First-principles data

AM05 gives a (101) slab of Co<sub>2</sub>SrAs<sub>2</sub> [#139] (7.5 Å thick film) a density of states within about 0.2 eV of the Fermi energy of 0.572 states/eV per atom and a maximum atom-resolved spin moment of 0.000 μB.
GGA-PBE predicts that a (100) thin film of TiZrO<sub>4</sub> (approximately 10 Å thick) has an ionisation energy of 6.49 eV.
GGA-PBE gives a (11-20) slab of AlInCaO<sub>4</sub> [#160] (8.5 Å thick film) an EA of 2.91 eV.
GGA-PBEsol gives a neutral As vacancy (next to 1 Al and 3 Ga) in Ga2AlAs3 [Cm] (under -1% of biaxial strain in the (001) plane, 30-atom cell, from the pure elements) (remark: doubtful) an E<sub>form</sub> of 3.22 eV.
PBE+D3(BJ) gives AlGa<sub>2</sub>AsSb<sub>2</sub> [#44] (remark: doubtful: it includes the strain energy of another functional's geometry) a formation energy from the elements of -0.16 eV per atom.
r²SCAN predicts that a (100) slab of AlGa<sub>2</sub>SbAs<sub>2</sub> [#119] (8.2 Å thick film) has a theoretical minimum vertical band gap of 1.111 eV.
DFT-LDA predicts that CdGeBi<sub>2</sub> [#115] has a formation energy from the elements of 0.16 eV per atom.
PBE+D3(BJ) predicts that Sn<sub>2</sub>SiGeO<sub>8</sub> [#5] has a formation energy from the elements of -1.72 eV per atom.
r²SCAN predicts that a (11-20) slab of PtCs<sub>2</sub>C<sub>2</sub> [#164] (11.2 Å thick film) has an EA of 0.72 eV.
DFT-LDA gives Na2NbSbO6 [R3] (remark: doubtful) a directionally averaged hole effective mass (harmonic mean) of 2.674 m₀.
r2SCAN+rVV10 predicts that GeSb2S2Te2 [R3m] has an atomic volume of 26.9 A^3/atom.
PBE+D3 predicts that a (110) slab of CuAu-type BiNa (12.0 Å thick film) has a WF of 3.49 eV.
r²SCAN gives Pd6SiGe2 [P-6] (remark: doubtful: it includes the strain energy of another functional's geometry) a mixing energy relative to Pd<sub>2</sub>Ge and Pd<sub>2</sub>Si in the P-62m structure of 4.816 meV per atom.
r²SCAN gives a sheet of MoW2Se3Te3 (remark: doubtful: the cell and its end members may not have kept one structure) a mixing energy relative to isostructural WSeTe and MoSeTe sheets of -1.974 meV per atom.
r²SCAN predicts that a (010) slab of Nb<sub>2</sub>CrCN<sub>2</sub> [#44] (8.6 Å thick film) has a theoretical E<sub>gap</sub> of 0.00 eV.
GGA-PBE gives a (010) slab of Al<sub>2</sub>GaAs<sub>2</sub>Sb [#8] (6.3 Å thick film) a mean nearest-neighbour distance of 2.510 Å, a distance between the top and bottom atomic planes of the slab of 4.852 Å and a smallest interatomic separation of 2.452 Å.
vdW-DF-cx gives V substituting for Mo (next to 6 S) in MoSSe [P-6m2] (1 in 8) (remark: doubtful: it includes the strain energy of another functional's geometry) a substitutional energy of -0.09 eV.
GGA-PBEsol gives a (010) slab of GeSi<sub>3</sub> [#44] (film thickness: 6.4 Å, termination: H) a surface formation energy with respect to the bulk and H<sub>2</sub> molecules of 0.212 J/m^2.
WC predicts that a (110) slab of cubic CdS [#216] (10.3 Å thick film) has an EA of 4.44 eV. When CdS (P63mc) is measured, the electron affinity is 4.8 eV (single crystal, photoemission).
revPBE gives InAlNiCo [#139] (remark: doubtful: it includes the strain energy of another functional's geometry) a mixing energy relative to CoNiIn<sub>2</sub> and CoNiAl<sub>2</sub> in the P4/mmm structure of 90.50 meV per atom.
GGA-PBEsol predicts that the neutral O self-interstitial (O<sub>i</sub>) in Ag<sub>3</sub>AsO<sub>4</sub> [#218] (calculated in a cell of 32 atoms) has a density of states within about 0.4 eV of the Fermi energy of 0.408 states/eV per atom.
GGA-PBE predicts that N at the C position (N<sub>C</sub>) (site 4 of 4) in VSi<sub>3</sub>C<sub>4</sub> [#156] (1-in-16 replacement) has an a-axis lattice constant of 3.085 Å, a c of 10.39 Å, an average distance from the dopant site to its 4 nearest neighbors of 1.934 Å and a change in cell volume per atom of -0.717 %.
GGA-PBE predicts that GeSb<sub>2</sub>Se<sub>2</sub>Te<sub>2</sub> [#160] (remark: doubtful: it includes the strain energy of another functional's geometry) has a formation energy from the elements of -0.18 eV per atom.
PBE+D3(BJ) gives a (110) slab of B1 LuS (9.4 Å thick film) a surface formation energy of 1.50 J/m^2.